Pb<sub>2</sub>SSe [R-3m] by LDA (VWN) → calculated E<sub>g</sub> (direct) 0.287 eV [measured: PbS0.5Se0.5 (alloy, Fm-3m): band gap 0.33 eV (300 K)]
Ca<sub>2</sub>BiTaO<sub>6</sub> [I4/m] by PBEsol (remark: doubtful: it includes the strain energy of another functional's geometry) → E<sub>f</sub> -2.53 eV atom⁻¹
Ca<sub>2</sub>MgHgN<sub>2</sub>I<sub>2</sub> [Cmm2] by PET-OMat-S (machine-learned potential) → E<sub>f</sub> -0.68 eV atom⁻¹
Hf5Co4Ni [P4/mmm], +2% biaxial strain in the (001) plane by PET-OMat-S (machine-learned potential) → V/N 16.1 Å^3/atom